DFT results

1. Si3P4 (space group P31c): GGA-PBEsol crystal density 2.483 g/cm3, ⟨d_NN⟩ 2.240 Å, lattice constant a 9.602 Å, lattice parameter c 6.972 Å, average distance from the P site to its 3 nearest neighbors 2.254 Å
2. Co2PtSi6 (space group Immm): MACE-MPA-0 (machine-learned potential) (remark: without LO-TO splitting) highest optical phonon frequency at Γ 371 1/cm
3. Nb3ReS4Se4 (space group P3m1), +2% biaxial strain in the (0001) plane: GFN1-xTB (tight binding) (remark: doubtful: it relaxed to a cell whose proportions differ from the given one's by over 8%) volume 18 A^3/atom
4. orthorhombic tridymite (SiO2) (space group C2221), -1.2% uniaxial strain along [100]: HSE06@PBE calculated lowest direct band-gap energy E_dir 7.380 eV; vs measured: unstrained SiO2 (P42/mnm): optical gap = 8.75 eV (single crystal, 290 K, optical absorption threshold)
5. MgCd2S3 (space group P63mc), +1% biaxial strain in the (10-10) plane: GGA-PBE volume 25 A^3/atom
6. B2 TiRu: GGA-PBEsol volume 14 A^3/atom; vs measured: volume = 14.42 Å³/atom (diffraction)
7. TaNb3C3 (space group R3m), +0.5% isotropic strain within the (0001) plane: GGA-PBE ε_⊥ (normal to the (0001) plane) -0.317 %
8. double perovskite barium manganese tungstate: PET-OMat-S (machine-learned potential) volume 14 A^3/atom
9. WRu (space group P4/mmm): GGA-PBE crystal density 15.77 g/cm3, ⟨d_NN⟩ 2.757 Å, lattice constant a 2.791 Å, lattice parameter c 3.851 Å, average distance from the W site to its 14 nearest neighbors 2.923 Å
10. Sn5MgO6 (space group P4mm), +1.5% isotropic strain within the (001) plane: rev-vdW-DF2 calculated VBM–CBM gap 0.9 eV
11. WReSe3Te (space group P3m1): rev-vdW-DF2 crystal density 9.289 g/cm3, ⟨d_NN⟩ 2.571 Å, lattice constant a 3.413 Å, lattice parameter c 13.02 Å, average distance from the Re site to its 6 nearest neighbors 2.526 Å
12. BaSrCoNiO5 (space group Pmmm), at 6 GPa: LDA electronic density of states near the Fermi level (within about 0.2 eV) 0.750 states/eV per atom, spin polarization around the Fermi energy -72.22 %, largest single-site spin moment (m_max) 1.836 Bohr magnetons